When ordered Ba₀.₅Sr₀.₅Ga₂O₄ in No. 162 is calculated with PBEsol (remark: doubtful), the harmonic average of the effective mass of holes over crystal directions is 2.934 mₑ.

When PbAl2S4 in I422 is calculated with PBEsol+SOC, the formation energy is -0.91 eV/atom.

When the magnesium cadmium sulfide MgCd₅S₆ in No. 8 (-3.6% biaxial strain parallel to (010)) is calculated with r2SCAN, the static dielectric constant ε0 is 8.3.

We ran r2SCAN on radium sulfide (RaS) in No. 194 and found that its highest Γ-point phonon frequency of the simulation cell is 243.2 cm^-1.

When SrAgZnGa intermetallic in No. 160 is calculated with PBEsol, the bulk elastic modulus is 47 GPa.

We ran r2SCAN on Ga₄Al₂PSb₅ in No. 156 and found that its theoretical density is 4.875 g/cm3, its mean nearest-neighbor separation is 2.583 Å, its lattice parameter along the a axis is 4.274 Å, its unit cell dimension c is 20.94 Å and its P-site bond length averaged over the 4 nearest neighbours is 2.506 Å.

When ordered KLiSe₀.₅Te₀.₅ in No. 99 (under uniaxial strain of +1.2% in the [110] direction) is calculated with HISS, the cell volume per atom is 27.3 Å^3/atom.

We ran PBEsol on V3GaO8 in Cm (-3.6% uniaxial strain along [010]) and found that its cell volume per atom is 11.1 Å^3/atom.

When VSi in P213 is calculated with r2SCAN, the dimensionless electron–phonon coupling λel-ph is 0.360 and the electron mean free path at 300 K is 5.248 nm.

When CaPtWO6 in P312 (on the lattice of SrPtWO6) is calculated with r2SCAN, the lowest zone-centre optic mode frequency (negative when imaginary) is 99.36 cm^-1.

We ran optB88-vdW on CuAu-ordered InCuS₂ (lattice fixed to that of YCuS₂) and found that its electronic density of states near the Fermi level (within about 0.4 eV) is 0.498 states/eV per atom.

We ran r2SCAN on ordered In₀.₅Al₀.₅S in No. 15 and found that its formation energy is -0.98 eV/atom.

When the magnesium zinc oxide MgZn₂O₃ in No. 119 (-2% biaxial strain parallel to (001)) is calculated with PBEsol on HSE06 bands+SOC, the isotropic average of the electron mobility at T = 300 K is 233.6 cm²/(V s), the directionally averaged electron mobility in the plane of the applied strain at T = 300 K is 233.0 cm²/(V s) and the μn (300 K, normal to strain plane) is 234.8 cm²/(V s).

We ran PBEsol on HfSiSe in P4/nmm and found that its cell volume per atom is 17.6 Å^3/atom. In the lab, it shows a volume of 18.27 Å³/atom (diffraction).

When the tungsten phosphide W₂P in No. 140 (lattice fixed to that of W₂B) is calculated with HSE06, the calculated energy gap is 0.00 eV.

We ran mBEEF on Ni2SnO4 in Fd-3m (on the lattice of Ni2GeO4) and found that its magnetic moment per atom is 0.57 μ_B/atom.

We ran r2SCAN on ordered Ba₀.₂₅Sr₀.₇₅HAs in No. 44 and found that its effective mass of electrons is 0.55 mₑ.

When MgNbNi₂ intermetallic in No. 123 is calculated with LDA (remark: doubtful), the electronic density of states near the Fermi level (within about 0.2 eV) is 0.578 states/eV per atom and the mean magnitude of the group velocity on the Fermi surface is 3.922 10⁵ m/s.

We ran PET-OMAD-S (machine-learned potential) on the silver cadmium thallium selenide AgCd₂TlSe₄ in No. 121 (remark: without LO-TO splitting) and found that its highest-frequency Γ mode without LO–TO splitting is 189 cm^-1.

When TiWGe in I4mm is calculated with optB88-vdW, the elastic stiffness constant C13 is 116.0 GPa, the elastic stiffness constant C33 is 346.2 GPa, the elastic stiffness constant C44 is 89.36 GPa, the Poisson's ratio (Voigt–Reuss–Hill average) is 0.282, the aggregate compressional wave velocity VP is 5.365 km/s and the polycrystalline transverse sound velocity is 2.958 km/s.

We ran PET-OMat-S (machine-learned potential) on delafossite PdCoO₂ in No. 166 (remark: without LO-TO splitting) and found that its highest-frequency Γ mode without LO–TO splitting is 681 cm^-1. As measured, PdCoO2 (R-3m) has a highest zone-centre phonon of 730 cm⁻¹ (delafossite, single crystal).

We ran rVV10 on HfSn₂S₄Se₂ in No. 164 and found that its lowest zone-centre optic mode frequency (negative when imaginary) is 19.82 cm^-1.

We ran r²SCAN+D3(BJ)-ATM on YTiInAl intermetallic in No. 99 (lattice fixed to that of YScInAl) and found that its electronic density of states near the Fermi level (within about 0.2 eV) is 0.513 states/eV per atom, its mean magnitude of the group velocity on the Fermi surface is 3.551 10⁵ m/s, its DOS spin polarization near EF is 9.91 % and its highest spin moment of any atom is 1.205 μB.

We ran HSE06 on SrCoO2 in P3121 and found that its calculated energy gap is 2.25 eV.

When rhombohedral BiFeO3 in R3c (-2% biaxial strain in the (10-10) plane) is calculated with r2SCAN, the highest spin moment of any atom is 3.866 μB, the energy difference ΔE with respect to the unstrained lattice is 4.511 meV/atom and the mean biaxial stress (tension positive) is -3.067 GPa. Measurements on unstrained BiFeO3 (rhombohedrally distorted perovskite, R3c) find an ordered moment of 4.11 μB (single crystal, for Fe).

When CaMnSn in P4/nmm is calculated with PET-OMat-S (machine-learned potential), the formation energy is -0.28 eV/atom.

We ran r2SCAN on titanium trialuminide (TiAl₃) in No. 221 (under 12 GPa pressure) and found that its cell volume per atom is 14.2 Å^3/atom.

When copper indium diselenide (CuInSe₂) in No. 156 is calculated with r2SCAN, the G_Hill is 19.59 GPa, the aggregate Young's modulus Y (VRH) is 52.73 GPa, the relative energy vs. the I4̄2d polymorph is 68.14 meV/atom, the Poisson's ratio (Voigt–Reuss–Hill average) is 0.346, the aggregate compressional wave velocity VP is 3.830 km/s and the polycrystalline transverse sound velocity is 1.859 km/s. Experimentally, CuInSe2 (I-42d) has a shear modulus of 21.81 GPa (polycrystal, 295 K, from pulse-echo speeds of sound), a Poisson's ratio of 0.35 (polycrystal, 295 K, from pulse-echo speeds of sound) and a transverse speed of sound of 1.982 km/s (polycrystal, 295 K, ultrasonic pulse-echo). Experimentally, CuInSe2 (chalcopyrite, I-42d) has a Young's modulus of 68.8 GPa (ultrasound). Experimentally, CuInSe2 (diamond-like, I-42d) has a longitudinal speed of sound of 3.77 km/s (literature experiment).

When zinc-blende ZnSe in F-43m (+1% uniaxial strain along [110]) is calculated with Stillinger-Weber (force field), the energy difference ΔE with respect to the unstrained lattice is 0.538 meV/atom and the uniaxial stress (tension positive) is 0.747 GPa.

We ran r2SCAN on Sr2ZnO2Br2 in C2/m (-0.5% biaxial strain in the (100) plane) and found that its static dielectric constant ε0 is 10.6.

When InGaNBi in No. 6 is calculated with PBEsol+D3(BJ), the calculated energy gap is 0.00 eV.

When the cesium hafnium selenide Cs₂HfSe₃ in No. 63 is calculated with HSE06 (remark: without LO-TO splitting), the highest-frequency Γ mode without LO–TO splitting is 259 cm^-1.